## Ca$_{2}$Ir$_{4}$LiSi$_{3}$ in P$\bar{4}$m2
vdW-DF3-opt2 results
remark: doubtful: it includes the strain energy of another functional's geometry
ΔE$_{f}$: -0.8 eV atom⁻¹

## ordered CsCd$_{0.5}$Zn$_{0.5}$F$_{3}$ in Fm$\bar{3}$m
HSE results
ΔE$_{f}$: -2.6 eV atom⁻¹

## Al4CO4 in Cmc21
HSE results
ΔE$_{f}$: -2.4 eV atom⁻¹
lab value: formation enthalpy = -2303 kJ/mol (powder, 298.15 K, vapour pressure measurements)

## La5Cu4Al in P4/mmm
GGA-PBEsol results
ΔE$_{f}$: -0.1 eV atom⁻¹

## BaAlInPo$_{4}$ in P4$_{2}$22
DFT-LDA results
remark: doubtful: it includes the strain energy of another functional's geometry
ΔE$_{f}$: -0.6 eV atom⁻¹

## ordered MnSi$_{0.5}$Ge$_{0.5}$ in P2$_{1}$
GGA-PBEsol results
ΔE$_{f}$: -0.4 eV atom⁻¹

## MoTa$_{2}$Se$_{3}$Te$_{3}$ in P3m1
DFT-LDA results
ΔE$_{f}$: -0.5 eV atom⁻¹

## SnZrSe$_{2}$Te$_{2}$ in Cm
r²SCAN+D3(BJ) results
ΔE$_{f}$: -0.8 eV atom⁻¹

## Pt3Ag2Cu2 in C2/m
r²SCAN results
ΔE$_{f}$: 0.0 eV atom⁻¹

## Ti4AuAl3 in P4/mmm
r²SCAN results
ΔE$_{f}$: -0.4 eV atom⁻¹

## ordered Mg$_{0.25}$Hg$_{0.75}$S$_{0.25}$Te$_{0.75}$ in R3m
PET-OMat-S (machine-learned potential) results
ΔE$_{f}$: -0.3 eV atom⁻¹

## HfWTi3C5 in R3m
r²SCAN results
ΔE$_{f}$: -0.9 eV atom⁻¹